[GGA-PBEsol] NbSSe in P-3m1, atomically thin sheet, 1-layer slab (remark: doubtful): vacuum work function = 6.01 eV
[MEAM (force field)] Li in Fm-3m, (001) surface, 4.3 Å film: surface energy σ = 0.40 J m⁻²
[GGA-PBEsol] CaC2-type SrC₂(110) surface, 14.6 Å slab: IP = 4.63 eV
[EAM (force field)] L12 FeNi₃: mean atomic volume = 10.4 Å³/atom [measured: volume = 11.14 Å³/atom (diffraction)]
[SevenNet-l3i5 (machine-learned potential)] ordered Cd₀.₅Zn₀.₅Se₀.₅Te₀.₅ in R3m: mean atomic volume = 29.7 Å³/atom
[LDA] CdSb-type ZnSb(010) surface, 7.8 Å slab: CBM depth below vacuum = 4.47 eV
[r²SCAN] α-BeBr₂, neutral interstitial fluorine, beryllium-rich, 30 atoms/cell (remark: doubtful: it includes the strain energy of another functional's geometry): defect formation energy = -1.03 eV
[r²SCAN] W₂NbCN₂ in P-6m2: electronic density of states near the Fermi level (within about 0.4 eV) = 0.252 states/eV per atom
[optB88-vdW] MoTaS₂Se₂ in P3m1, (0001) biaxial strain, ε_∥ = -1.5%: electronic density of states near the Fermi level (within about 0.4 eV) = 0.358 states/eV per atom
[GGA-PBE] Sr2ZrTiO6 in I4/m, (100) surface, 5.6 Å film: IP = 5.34 eV
[HSE06+D3(BJ)-ATM] ordered Al₀.₇₅Ga₀.₂₅P₀.₂₅As₀.₅Sb₀.₂₅ in Cm (remark: doubtful: it includes the strain energy of another functional's geometry): formation energy referenced to the P-42m phases of Ga₄PAs₂Sb and Al₄PAs₂Sb = 1.605 meV atom⁻¹
[GGA-PBE] KCO2 in Pbam, (010) surface, 11.1 Å film: average nearest-neighbor distance ⟨d_NN⟩ = 1.642 Å, film thickness measured between the outermost atomic centers = 9.535 Å, shortest interatomic distance d_min = 1.231 Å
[rSCAN] CdMg₂O₃ in I4/mmm, neutral cadmium vacancy defect, supercell size: 30 atoms: total spin moment per cell = 2 μ_B, largest single-site spin moment (m_max) = 0.244 μ_B
[HSE] GeSb2Se2Te2, Bi substituting for Te (3-fold site) in a sheet, 1 in 8: computed ε(lowest unoccupied) − ε(highest occupied) = 0.046 eV, largest single-site spin moment (m_max) = 0.203 μ_B
[rev-vdW-DF2] CdCl2-type CoCl₂, atomically thin sheet, thickness of 3 layers: cleavage energy E_cl = 0.24 J m⁻²
[r²SCAN] rock-salt SnSe(001) surface, 6.0 Å slab: CBM depth below vacuum = 3.20 eV [measured: SnSe (orthorhombic (GeS-type, Pnma)): electron affinity = 4.03 eV ((100) face, photoemission plus optical absorption)]
[GGA-PBEsol] AlLiS₂ in P3m1, lead replacing aluminum, 1 in every 9 substituted: substitutional energy = 2.04 eV
[PBE+D3(BJ)] W₃NbS₄Se₄ in Cm (remark: doubtful): electronic density of states near the Fermi level (within about 0.4 eV) = 0.259 states/eV per atom
[LDA] C in Fmmm, atomically thin sheet, thickness of 3 layers (remark: doubtful: the reference from which the result counts may be unsound): cleavage energy E_cl = 0.14 J m⁻²
[GGA-PBEsol] Sn₄Pt(110) surface in Ccce, 5.6 Å slab: vacuum work function = 4.41 eV [measured: Sn4Pt (orthorhombic Sn4Pt, Ccce): work function = 4.7 eV (film, (010) face, photoemission secondary electron cut-off)]
[PBE0@PBE] CdZn2Se3 in Imm2, (010) surface, 12.5 Å film: computed band gap E_g = 2.88 eV
[r²SCAN] MoPt2-type Ni₂V(001) surface, 3.8 Å slab (remark: doubtful: it includes the strain energy of another functional's geometry): surface energy σ = 3.00 J m⁻²
[vdW-DF] SnTiPb₂O₆ in I4mm: E_form = -2.00 eV atom⁻¹
[r²SCAN] Pd₇Li in Fm-3m, neutral palladium vacancy defect (next to 2 Li and 10 Pd), supercell size: 32 atoms: mean outward NN displacement Δr around the defect = -0.045 Å, maximum host-atom displacement = 0.054 Å